Task: estimate the HSE06+D3(BJ) result for a nanosheet of AsS6Sb3 [Pmc2_1] (1-layer-thick film).
Answer: calculated smallest direct gap 1.692 eV

Q: What does mTASK give for a (10-11) film of Rb2HfCl6 (about 12 Å thick ({111} on the underlying cubic axes))?
A: The calculated smallest direct gap is 5.834 eV.

Q: What does HISS give for the (001) surface plane of Ca3InN3 [Cmcm] (film thickness 7.5 Å)?
A: The calculated smallest direct gap is 1.554 eV.

Q: What does DFT-HSE06 give for the (110) surface of K2LiGaAs2 [Cmce] (9.6 Å film)?
A: The calculated smallest direct gap is 1.617 eV.

Task: estimate the r²SCAN+D3(BJ)-ATM+SOC result for a nanosheet of HfPt4S4Se6 [Cm] (1-layer-thick film).
Answer: calculated smallest direct gap 0.966 eV

Q: What does DFT-HSE06 give for the (010) surface of AlNbO4 [P21212] (7.4 Å film)?
A: The calculated smallest direct gap is 3.917 eV.

Q: What does HSE06+D3(BJ) give for a nanosheet of AlPSe3 [R3] (4-layer slab) (remark: doubtful: the gap is so narrow that the bands may be crossed or inverted)?
A: The calculated smallest direct gap is 0.558 eV.

Q: What does MGGAC give for the (11-20) surface plane of BiCsGaH [P3m1] (film thickness 11.3 Å)?
A: The calculated smallest direct gap is 1.734 eV.

Task: estimate the DFT-HSE06 result for the (11-20) surface plane of C2GeSi5 [P3m1] (film thickness 6.7 Å).
Answer: calculated smallest direct gap 1.067 eV

Q: What does HISS give for the (110) surface of KO [Cmce] (9.6 Å film)?
A: The calculated smallest direct gap is 3.125 eV.

Q: What does HISS+SOC give for Rb2MgCl2I2 [I4/mmm]?
A: The calculated smallest direct gap is 4.812 eV.

Task: estimate the HSEsol result for AlInSe2 [C2/c].
Answer: calculated smallest direct gap 1.466 eV

Task: estimate the DFT-PBEsol result for AgAl2CuS4 [I-42m].
Answer: calculated smallest direct gap 1.272 eV

Task: estimate the GW (G0W0 from PBEsol) result for Tl2HfBr2I4 [C2/m].
Answer: calculated smallest direct gap 3.524 eV

Q: What does HSEsol+SOC give for the (100) surface of Ga2STe2 [Imm2] (10.3 Å film)?
A: The calculated smallest direct gap is 2.272 eV.

Task: estimate the TPSS result for the (110) surface plane of AuC2K [P4/mmm] (film thickness 9.0 Å).
Answer: calculated smallest direct gap 2.122 eV

Q: What does DFT-HSE06 give for Cd2MgS3 [P-3m1]?
A: The calculated smallest direct gap is 2.521 eV.

Q: What does HISS give for Rb2CuTaSe4 [Fddd]?
A: The calculated smallest direct gap is 3.382 eV.

In experiments on In0.8Ga0.2As (alloy, zinc blende, F-43m), the band gap is 0.52 eV (film, 300 K, photoluminescence).
Task: estimate the HSEsol result for In4GaAs5 [I-4].
Answer: calculated smallest direct gap 0.415 eV

Q: What does DFT-HSE06 give for the (010) surface plane of KNa2P [Pmmn] (film thickness 16.0 Å)?
A: The calculated smallest direct gap is 0.909 eV.

Task: estimate the DFT-r2SCAN result for the (010) surface plane of AlBInSb3 [Cm] (film thickness 4.2 Å).
Answer: calculated smallest direct gap 1.466 eV

Task: estimate the HISS result for AcHO2 [P2_1].
Answer: calculated smallest direct gap 5.946 eV

Experimentally, bulk O2Sn (rutile, P42/mnm) has a band gap of 3.6 eV (single crystal).
Q: What does DFT-HSE06 give for the (001) surface plane of O2Sn [Pnma] (film thickness 16.9 Å)?
A: The calculated smallest direct gap is 3.298 eV.

Task: estimate the HISS+SOC result for Bi3ScSe6 [P2_1/m].
Answer: calculated smallest direct gap 0.886 eV